- La2GaAl5 in Amm2: HSE06 (remark: doubtful) density of states within about 0.2 eV of the Fermi energy 0.244 states/eV per atom
- Mo2WTa2Si3 in C2/c, Pb substituting for Ta, 1 in every 8 substituted: MACE-MPA-0 (machine-learned potential) energy of substitution 4.15 eV
- AuMgBa(10-10) surface in P-62m, film thickness 14.0 Å: PBEsol surface energy 0.63 J m-2
- perovskite MnGdO3: PBEsol+DMFT (remark: not the ground state) largest persistent d-electron local moment in the paramagnet 3.826 Bohr magnetons, maximum equal-time d-shell moment 3.960 Bohr magnetons
- PdTe2 in P-3m1, Nb substituting for Pd, 1 in 9: HSE06 density of states within about 0.4 eV of the Fermi energy 0.385 states/eV per atom
- Zr4HfC4(001) surface in I4/m, film thickness 9.3 Å: r2SCAN+SOC vacuum work function 3.56 eV
- Ca2Ru2O7 in I41/amd, Ta substituting for Ru, 1 in 8: HSE06 (remark: doubtful: the cells may differ in a second way, such as a distortion that only some of them made, so their differences needn't come from the stated change) energy of substitution -8.16 eV
- Ga6AuCu5Mn6 in P-62m, dopants on mutually distant sites: PBEsol+DMFT largest persistent d-electron local moment in the paramagnet 3.135 Bohr magnetons, maximum equal-time d-shell moment 3.374 Bohr magnetons
- NbTaS4 in C2/m: r2SCAN+D3(BJ) mean Ta–neighbor distance (6 nearest neighbors) 2.465 Å, mean Nb–neighbor distance (6 nearest neighbors) 2.473 Å
- IrTa(101) surface in I41/amd, film thickness 10.6 Å: PET-OMat-S (machine-learned potential) surface energy 2.77 J m-2
- Sr2CoOsO6 in I4/m, (100) surface, 5.5 Å film: PBEsol (remark: doubtful) net magnetic moment μ 0.10 μ_B/atom
- Mo3W2Se10, Te substituting for Se (site 2 of 5) in a sheet, 1 in every 20 substituted: HSE06 (remark: doubtful) valence band maximum below the vacuum level 5.53 eV
- Y2Ge3N4O3, (100) film, about 8 Å thick (on the ordered crystal's own axes): HSE03 calculated minimum direct energy gap 1.694 eV
- Ga4CoSc5(110) surface in P4/mmm, film thickness 9.1 Å: HSE06 calculated bandgap 0.00 eV
- Ti3Ta4NbC4 in P3m1, neutral Ta interstitial, 48-atom cell: PBEsol density of states within about 0.4 eV of the Fermi energy 0.592 states/eV per atom
- BeO in F-43m: PBEsol cell volume per atom 6.9 Å^3/atom; vs observed: BeO (P63mc): volume 6.90 Å³/atom (diffraction)
- Au3Rb5O2(100) surface in Pbam, film thickness 14.6 Å: HSE06 calculated minimum direct energy gap 1.730 eV
- MgSbSe2Br in C2/m: r2SCAN electron band mass 0.34 m₀
- CuRh2Mg3(110) surface in P4/mmm, film thickness 8.9 Å: optB88-vdW (remark: doubtful: it includes the strain energy of another functional's geometry) surface energy 1.61 J m-2
- InSbTe3 in Pnma, atomically thin sheet, 4-layer: HISS electron affinity 4.35 eV
- GaIn3Al2N2As4 in Cm: PET-OMAD-S (machine-learned potential) K0 69 GPa
- Fe3VZr2 in R-3m: MS-B86bl (remark: doubtful) density of states within about 0.4 eV of the Fermi energy 0.923 states/eV per atom, spin polarisation of the electronic states near the Fermi level 0.27 %, maximum local spin moment 1.962 Bohr magnetons
- Co2SrGeP in I4mm, Zn substituting for Ge, 1 in every 5 substituted: BEEF-vdW density of states within about 0.4 eV of the Fermi energy 0.593 states/eV per atom
- ScIn2N3 in P-3m1: MACE-MPA-0 (machine-learned potential) (remark: without LO-TO splitting) top zone-centre optical mode 535 cm-1